DFT results

Compound; Symmetry; Case; Functional; Remark; Result; experiment
Dy5Pd2In; P4/mmm, tetragonal; -; r2SCAN meta-GGA; -; atomic volume 25.1 A^3/atom; -
LaPdBi; P4/nmm, tetragonal; -; r2SCAN+rVV10; -; atomic volume 26.8 A^3/atom; -
Na2CeO3; C2/m, monoclinic; -; r2SCAN+rVV10; -; "calculated density 4.62 g cm⁻³; energy above the convex hull of competing phases -74 meV atom⁻¹; E_coh 5.23 eV per atom"; -
Ba3Ni2F14; C2/m, monoclinic; -; r2SCAN+U; -; formation energy -2.92 eV per atom; -
PbCuAsS3; Pmn21; -; HSE06 hybrid DFT; -; computed band gap 1.70 eV; band gap 1.33 eV (295 K)
orthorhombic KH2PO4; -; -; r2SCAN meta-GGA; -; atomic volume 12.1 A^3/atom; volume 11.85 Å³/atom (diffraction)
Ru2AlSi2; P4/mmm, tetragonal; -; r2SCAN meta-GGA; -; atomic volume 14.0 A^3/atom; -
LaZn2; Fd-3m, cubic; -; DFT-LDA; -; formation energy -0.32 eV per atom; LaZn2 (Imma): formation enthalpy -101.1 kJ/mol, or -0.3493 eV/atom (powder, 298 K, solution calorimetry in liquid tin)
Ni2AlSi3; Pn-3m, cubic; -; r2SCAN meta-GGA; -; formation energy -0.47 eV per atom; -
ordered Ba0.5Ca0.5Pt; Pmmn, orthorhombic; -; r2SCAN meta-GGA; -; "calculated density 8.96 g cm⁻³; E_coh 4.73 eV per atom; total DOS at the Fermi energy 0.09 per eV per atom"; -
CoSi2 on Si, type A, 1/3 P in plane 0, doped to 2.5 × 10²⁰ cm⁻³; -; -; DFT (PBE); -; interface separation work (W_sep) 2.40 J/m^2; -
AcAlGe; I41md, tetragonal; -; r2SCAN meta-GGA; -; "calculated density 7.01 g cm⁻³; energy above the convex hull of competing phases -61 meV atom⁻¹; E_coh 4.39 eV per atom; total DOS at the Fermi energy 0.20 per eV per atom"; -
Ti(SO3)(SO4); P3, trigonal; -; r2SCAN+rVV10; -; "stabilisation energy of the self-trapped hole relative to the delocalised hole 1.21 eV; STH level depth 2.48 eV"; -
Ho2MgSe4 spinel; -; -; r2SCAN+rVV10; -; formation energy -1.98 eV per atom; -
La2RuIr; I4/mmm; -; r2SCAN+rVV10; -; "calculated density 10.64 g cm⁻³; energy above the convex hull of competing phases 192 meV atom⁻¹; E_coh 5.99 eV per atom; total DOS at the Fermi energy 0.48 per eV per atom"; -
InGeAsO6; P312; -; r2SCAN+rVV10, averaged at 300 K; -; average hole effective mass 4.42 m_e; -
MoS2 with 10^19 tantalum dopant atoms per cubic centimetre, synthesized at 700 °C with the anion share set to 0.1; -; -; VASP (PBEsol with hybrid band edges); in holes, at the solubility limit; common logarithm of the doping limit per cubic centimetre 19.74; -
BaWS4; I-4, tetragonal; -; r2SCAN meta-GGA; -; electronic dielectric permittivity εel (r2SCAN meta-GGA) 6.23; -
NiAs2; Pbca, orthorhombic; -; r2SCAN meta-GGA; -; "calculated density 7.20 g cm⁻³; energy above the convex hull of competing phases -53 meV atom⁻¹; E_coh 3.74 eV per atom; total DOS at the Fermi energy 0.14 per eV per atom"; density 7.244 g/cm³ (pararammelsbergite, 298 K, X-ray diffraction)
CH2-bridged silicon dimer with NC (left) and F (right) terminations at +1.5% strain; -; -; DFT (PBE); -; combined strain and steric hindrance energy 0.45 eV per dimer; -
BaGd2O4; Pnma; -; r2SCAN meta-GGA; -; computed band gap 3.66 eV; -
Pt5TlP; P4/mmm, tetragonal; -; r2SCAN meta-GGA; -; atomic volume 16.1 A^3/atom; -
double perovskite Ba2ScTaO6; Fm-3m; (111) surface; r2SCAN meta-GGA; -; γ_surf 1.65 J/m^2; -
KSrAl5Ge; P4/nmm, tetragonal; (0 0 1) surface; r2SCAN+rVV10; -; γ_surf 0.19 J/m^2; -
K2HgSiO4; C2, monoclinic; -; r2SCAN meta-GGA; -; "stabilisation energy of the self-trapped hole relative to the delocalised hole 0.42 eV; STH level depth 1.17 eV"; -
GaP grown in a hydrogen ambient (10^−1 bar, 1000 °C, anion share 0.5) with Be at a doping level of 10^19.3 cm⁻³ and given a post-growth anneal at 475 °C; -; -; our DFT code (r2SCAN); -; "log10 of the free hole concentration p in cm⁻³ 19.30; dopant supersaturation -0.520 eV"; -
LuNiAl4; Cmcm, orthorhombic; interstitial H (H(i)); r2SCAN meta-GGA; -; "E_bind (single H interstitial) -0.33 eV; ΔV on adding one H atom 1.9 Å³; M_tot(host cell + one H atom) − M_tot(host cell) 0.00 Bohr magnetons"; -
BP with 10^19.8 beryllium dopant atoms per cubic centimetre, synthesized at 1100 °C with the anion share set to 0.25; -; -; VASP (PBEsol with hybrid band edges); in holes, at the solubility limit; common logarithm of the doping limit per cubic centimetre 18.89; -
Rb2Pt3Tl5; P6/mmm; (0001) surface; r2SCAN meta-GGA; -; work function 1.24 eV; -
cubic perovskite SrSiO3; -; -; r2SCAN meta-GGA; -; "calculated density 5.55 g cm⁻³; energy above the convex hull of competing phases 278 meV atom⁻¹; E_coh 5.99 eV per atom"; SrSiO3 (hexagonal SrSiO3): density 3.65 g/cm³ (single crystal)
CaPbHg6Cl18; C2, monoclinic; -; HSE06+D3; -; atomic volume 27.9 A^3/atom; -
LaHTe; P63/mmc, hexagonal; (10-10) surface; r2SCAN+rVV10; -; γ_surf 0.74 J/m^2; -